First-principles data

* beta-Sn, substitutional Al dopant (AlSn), 12.5% Al: DFT (PBEsol) average DOS within approximately ±0.4 eV of the Fermi level 0.500 states/eV per atom
* trigonal WTaS₄ (space group P3̄m1, #164), neutral missing Ta atom (VTa), 48-atom cell, from the pure elements: optB88-vdW (remark: doubtful: it includes the strain energy of another functional's geometry) defect formation energy 5.1 eV
* orthorhombic CdZnSiS₄ (space group Imma, #74): PET-MAD-S 1.6+D3(BJ) (machine-learned potential) formation energy from the elements -0.7 eV atom⁻¹
* cubic CdO (space group Fm3̄m, #225): DFT (PBEsol) average volume per atom 13 Å³ per atom [observed: volume = 12.94 Å³/atom (diffraction)]
* B20 NiSi (space group P213), (001) surface, 4.5 Å film: DFT (PBE) average DOS within approximately ±0.2 eV of the Fermi level 0.417 states/eV per atom
* monoclinic ordered AlP₀.₂₅As₀.₇₅ (space group Cm, #8), (010) face, 9.9 Å film: DFT-LDA electron affinity 4.1 eV
* monoclinic ordered Sn₀.₂Si₀.₃Ge₀.₅ (space group Cm, #8): DFT (PBEsol) lattice parameter a 7.082 angstrom, b lattice parameter 4.092 angstrom, c 16.84 angstrom
* SnSiGe2 (space group R3m), (11-20) surface, 4.1 Å film, hydrogen-capped: DFT (PBEsol) electron affinity 3.1 eV